DFT results

Ca2OTe (R-3m); GGA-PBE; volume: 22.3 Å³ per atom
Rb2CoBi2 (Cmcm); GGA-PBE; volume: 37.8 Å³ per atom
Zr2SrBaO6 (Pmm2); GGA-PBEsol; volume: 14.4 Å³ per atom
TaMo3S8 (P-6m2); r2SCAN+D3(BJ); volume: 18.3 Å³ per atom
AgCo (P-6m2); MACE-MPA-0 (machine-learned potential); volume: 14.7 Å³ per atom
HfSn2GeSi2N8 (Cm), +1.6% uniaxial strain along [001]; GGA-PBEsol; volume: 11.2 Å³ per atom
Co7Cu (P4/mmm), -0.5% biaxial strain in the (001) plane; MEAM (force field); volume: 11.1 Å³ per atom
VNbCO (R3m); GGA-PBE; volume: 10.6 Å³ per atom
FeCl2 (P42/mnm); GGA-PBE (remark: not the ground state); volume: 21.0 Å³ per atom; vs experimental value: FeCl2 (R-3m): volume = 21.91 Å³/atom (diffraction)
wurtzite ZnO (P63mc), -1.5% biaxial strain in the (0001) plane; rigid-ion Morse (force field); volume: 11.5 Å³ per atom; vs experimental value: unstrained ZnO (P63mc): volume = 11.90 Å³/atom (298 K, diffraction)
ordered ZnS0.5Te0.5 (P3m1); PET-OMat-S (machine-learned potential); volume: 24.8 Å³ per atom
SnRu2SeS2 (Pc), +3% uniaxial strain along [010]; GGA-PBEsol; volume: 17.7 Å³ per atom
IrZrP2 (P4/nmm); SevenNet-0 (machine-learned potential); volume: 16.0 Å³ per atom
NbYO4 (I-4m2); GGA-PBEsol; volume: 14.5 Å³ per atom; vs experimental value: NbYO4 (C2/c): volume = 12.36 Å³/atom (diffraction)
NbTaLa2O8 (C2), -0.75% biaxial strain in the (100) plane; r²SCAN; volume: 13.7 Å³ per atom
Ti2PbSrO6 (Amm2), -1% biaxial strain in the (001) plane; SevenNet-l3i5+D3(BJ) (machine-learned potential); volume: 12.3 Å³ per atom
ZrNbO4 (P-4m2), +1.5% biaxial strain in the (100) plane; PET-OMat-S (machine-learned potential); volume: 11.5 Å³ per atom
face-centered cubic Pb; PET-OMat-S (machine-learned potential); volume: 32.5 Å³ per atom; vs experimental value: volume = 30.32 Å³/atom (diffraction)
ordered GaAs0.25Sb0.75 (Amm2), +0.5% uniaxial strain along [010]; SevenNet-0+D3(BJ) (machine-learned potential); volume: 27.2 Å³ per atom
Mo2CB (R-3m); LDA; volume: 10.5 Å³ per atom
SnPb2SeTe2 (Cm), -2.25% biaxial strain in the (100) plane; MACE-MPA-0 (machine-learned potential); volume: 32.3 Å³ per atom
wurtzite InSb (P63mc); MACE-MPA-0 (machine-learned potential); volume: 36.1 Å³ per atom; vs experimental value: InSb (F-43m): volume = 34.12 Å³/atom (diffraction)
WTi (Cmmm); r²SCAN; volume: 16.0 Å³ per atom
GeSiP2 (P3m1); LDA; volume: 22.4 Å³ per atom